First-principles data

Formula  Symmetry  System  Functional  Remark  net magnetic moment μ [μB per atom]  experiment
monoclinic H2PbNi2As2O10  C2/m  lattice fixed to that of H2PbRu2As2O10  r2SCAN  -  0.1  -
orthorhombic TiVO4  Cmmm  uniaxial strain ∥ [001]: -2%  PBEsol  -  0.2  -
FeNiB  Fmmm  -3% biaxial strain in the (010) plane  SCAN  -  0.8  -
WTi2ReS8  P-6m2  -  PBE+rVV10L  -  0.0  -
H4MnO2BrCl  Cm  -  MS2  -  0.6  -
L10 iron palladium  -  -  r2SCAN  -  1.7  Fe0.5Pd0.5 (alloy, Fm-3m): saturation moment per atom 1.586 μB
Fe3Pd5Ag2  C2/m  -  PBE  -  1.1  -
rhombohedral lanthanum vanadium trioxide  R-3c  [11-20], [1-100] shear strain component = +4.5%  AM05  -  0.4  -
CdMnPI  Cm  +2% biaxial strain in the (001) plane  rSCAN  -  0.0  -
VMoN2  P4/mmm  on the lattice of TiMoN2  LDA  -  0.0  -
Na4Eu2SnP4  Cc  -  PBE+U  -  1.3  -
SrBaRu2O6  P4/mmm  -  SCAN  -  0.0  -
rhombohedral CoMnO2  R-3m  -  LAK  -  0.5  -
hexagonal InMnO3  P63/mmc  collinear AFM, moments changing sign from one (0001) plane to the next  PBE  -  0.0  -
rhombohedral LiVSe2  R-3m  under an applied pressure of 6 GPa  PBEsol  -  0.5  -
tetragonal CoNi2Al3  P4/mmm  +1% biaxial strain parallel to (001)  r2SCAN  -  0.1  -
tetragonal Fe4Co3Pt  P4/mmm  -  PBEsol  -  2.1  -
CoCdCr4O8  F-43m  -  mBJ  not the ground state  1.1  -
L12 Fe3Pt  Pm-3m  under biaxial strain of +2.4% in the (001) plane, other dimensions fixed  r2SCAN  -  2.3  unstrained Fe3Pt (Cu3Au (L1_2) type, ordered, Pm-3m): saturation moment per atom 2.2 μB (extrapolated to 0 K, magnetization)
antiperovskite Fe3NiN  -  -  PBEsol  -  1.5  saturation moment per atom 1.43 μB (powder)
hexagonal Fe3TlSe3  P63/m  -  r2SCAN  -  1.0  -
trigonal MnZnS2  P-3m1  -  PBEsol  not the ground state  1.2  -
Mn3O2F4  P42/mnm  -  r2SCAN  -  1.4  -
tetragonal CuZnO2  P-4m2  -  HSE06  -  0.2  -